First-principles data

According to rev-vdW-DF2, ordered In0.75Ga0.25Se0.75S0.25 (space group Cm, monoclinic) (-1% (100) biaxial strain) has an average electron effective mass of 0.10 m₀.
According to TM, AgLi5O4 (space group C2/m, monoclinic) has an average electron effective mass of 0.97 m₀.
According to DFT (r2SCAN), Cd2ZnC10N4O8H14Cl4 (space group P-1, triclinic) has a B0 of 20 GPa.
At the PBEsol+DMFT level, Pt3Fe8Co (space group P2/m, monoclinic) shows a calculated band gap of 0.00 eV.
According to DFT (r2SCAN), Ba2HgAs2 (space group Cmc21) (-1.6% biaxial strain in the (001) plane) has an average volume per atom of 32.4 A^3/atom.
According to SevenNet-0 (machine-learned potential), Nb2Co8NiAl (space group P3m1) (remark: without LO-TO splitting) has a highest phonon wavenumber at q = 0 (without LO–TO splitting) of 364 cm⁻¹.
At the r²SCAN+rVV10 level, Al4NiTi (space group F222, orthorhombic) shows a density of states within about 0.4 eV of the Fermi energy of 0.694 states/eV per atom.
At the rev-vdW-DF2 level, TlBa2PCl2 (space group P-6m2, hexagonal) (under uniaxial strain of -2.25% in the [1-100] direction, other dimensions fixed) shows an elastic strain energy of 2.455 meV/atom and a σ (uniaxial, tension positive) of -0.998 GPa.
According to vdW-DF, InScSe3 (space group R3m, rhombohedral) (at the lattice parameters of YInSe3) has a calculated Eg^dir of 0.606 eV.
According to r²SCANh, HgCd3Se2Te2 (space group R3m) (-3% biaxial strain in the (10-10) plane) has a calculated Eg^dir of 0.652 eV.
At the RPA@r²SCAN level, BeZnSeTe (space group R3m) (remark: doubtful: it includes the strain energy of another functional's geometry) shows a ΔHf of -0.75 eV atom⁻¹.
At the DFT (LDA) level, FeW2B2 (space group P4/mbm, tetragonal) (under uniaxial strain of +1.5% in the [001] direction, other dimensions fixed) shows a calculated band gap of 0.00 eV.
According to rVV10, GaMnPd2 (space group Fm-3m, cubic) (at the lattice parameters of Co2MnGa) has a calculated band gap of 0.00 eV.
According to TM, PtPdSi2 (space group Pmc2_1, orthorhombic) has a density of states within about 0.2 eV of the Fermi energy of 0.243 states/eV per atom.
At the PBEsol+D3 level, C7H13Cl2N (space group P2_12_12_1, orthorhombic) (at p = 0.5 GPa) shows an average volume per atom of 8.4 A^3/atom. As measured, C7H13Cl2N (P212121) at ambient pressure has a volume of 9.96 Å³/atom (293 K, diffraction).
According to rSCAN, RhNb2Ta3 (space group P4/mmm, tetragonal) (+1.5% (001) biaxial strain) has a density of states within about 0.2 eV of the Fermi energy of 0.787 states/eV per atom.